First-principles data

STe2Zn3 (space group #21) | r2SCAN0+SOC | theoretical lowest direct bandgap 2.038 eV
ordered Sc0.5Al0.5YN2 (space group #10) | DFT-HSE06 | theoretical lowest direct bandgap 1.286 eV
ordered In0.75Al0.25Sb (space group #160) | SOGGA (remark: doubtful: the gap is so narrow that the bands may be crossed or inverted) | theoretical lowest direct bandgap 0.099 eV
Mg3BeSe2Te2 (space group R3m) | DFT-HSE06 | theoretical lowest direct bandgap 2.507 eV
ordered GaSe0.75S0.25 (space group #186), -2.4% (0001) biaxial strain | DD-r2SCANH | theoretical lowest direct bandgap 2.999 eV
GeSi4Sn (space group #156), pressurized to 8 GPa | PBE0 | theoretical lowest direct bandgap 1.826 eV
MgRb2S4Si (space group #121) | DFT-r2SCAN | theoretical lowest direct bandgap 4.337 eV
ZnIn2Se4 (zinc indium selenide) (space group #111), -1% (001) biaxial strain | DFT-PBEsol | theoretical lowest direct bandgap 0.914 eV [expt.: unstrained ZnIn2Se4 (alloy, I-42m): smallest direct gap = 1.82 eV]
In3AlN4 (space group P-43m) | HISS | theoretical lowest direct bandgap 2.250 eV
ordered InGa0.5Al0.5O3 (space group #187), pressurized to 20 GPa | AM05 | theoretical lowest direct bandgap 2.825 eV
ordered Sc0.5In0.5N (space group #160), +1.5% strain along the [0001] axis, no transverse cell relaxation | DFT-r2SCAN | theoretical lowest direct bandgap 1.599 eV
ordered Ag2SnSe1.5S0.5Te (space group #1) | DFT-r2SCAN | theoretical lowest direct bandgap 0.341 eV
CdO (space group P3m1) | M08-HX | theoretical lowest direct bandgap 3.824 eV [expt.: CdO (rocksalt, Fm-3m): smallest direct gap = 2.35 eV (direct optical gap)]
Mg3V2O8 (magnesium orthovanadate) (space group #64), +1.2% [001] uniaxial strain | PBE0 | theoretical lowest direct bandgap 5.750 eV [expt.: unstrained Mg3V2O8 (Cmce): optical gap = 3.85 eV (fundamental absorption boundary, optical absorption)]
HgZn3SeTe3 (space group Pmm2) | DFT-r2SCAN | theoretical lowest direct bandgap 0.824 eV
S3Se5Sn3Zr (space group #156) | r2SCAN+rVV10 | theoretical lowest direct bandgap 1.235 eV
ordered Mg0.5Zn0.5O (space group #115) | DSH | theoretical lowest direct bandgap 5.095 eV [expt.: Mg0.5Zn0.5O (alloy, P63mc): band gap = 4.5 eV (film)]
Ba2O3Zn (space group #36) | PBE0 | theoretical lowest direct bandgap 4.144 eV
HfOSe (space group #129), using the HfOS cell parameters | B1WC | theoretical lowest direct bandgap 1.318 eV
AlBN2 (space group #31) | DD-PBE0 | theoretical lowest direct bandgap 6.403 eV
Ge2N2O (space group Cmc21) | DFT-PBEsol | theoretical lowest direct bandgap 2.906 eV
Ca2MoO5 (space group #5) | DFT-r2SCAN | theoretical lowest direct bandgap 3.390 eV
Mg5CdS2Se2Te2 (space group P1) | r2SCANh | theoretical lowest direct bandgap 2.861 eV
FeAl3 (space group P42/mnm), on the lattice of FeIn3 | optB88-vdW | theoretical lowest direct bandgap 0.677 eV
ordered Zn2PbSe2Te0.5S0.5 (space group #8) | DFT-HSE06 | theoretical lowest direct bandgap 2.200 eV
Br4I2Na2Te (space group #87) | DFT-HSE06 | theoretical lowest direct bandgap 2.066 eV
CaKO4RbSn (space group #10), -1.5% (001) biaxial strain | HISS | theoretical lowest direct bandgap 4.841 eV
B4P2BiSb (space group P-4m2) | DFT-r2SCAN | theoretical lowest direct bandgap 0.439 eV
AlClS (space group #156) | r2SCAN+D3(BJ) | theoretical lowest direct bandgap 4.569 eV
chalcopyrite BCuS2 | HISS | theoretical lowest direct bandgap 3.233 eV [expt.: optical gap = 3.61 eV (at an unstated temperature, by diffuse reflectance, on a powder)]
ordered In0.25Ga0.5Al0.25As (space group #82) | DFT (LDA) | theoretical lowest direct bandgap 0.384 eV
AlBr5H2 (space group #1) | rev-vdW-DF2 | theoretical lowest direct bandgap 4.104 eV